How well do first-principles methods describe NbCr2 (P63/mmc)?

Density. Experiment gives 7.6 g/cm³ (C14). Calculations give 8.052 g/cm³ with DFT (PBEsol), 7.798 g/cm³ with DFT (PBE) and 7.88 g/cm³ with r2SCAN meta-GGA.

Lattice constant c. Measurements give 8.12 Å (experimental value quoted from Pearson's Handbook), 8.07 Å (MgZn2 type (C14)) and 8.11 Å (MgZn2 type). Calculations give 8.01 Å with r2SCAN meta-GGA, 8.066 Å with DFT (PBE) and 7.994 Å with DFT (PBEsol).

Lattice constant a. Measurements give 4.93 Å (MgZn2 type (C14)) and 4.92 Å (MgZn2 type). Calculations give 4.868 Å with r2SCAN meta-GGA, 4.844 Å with DFT (PBEsol) and 4.9 Å with DFT (PBE).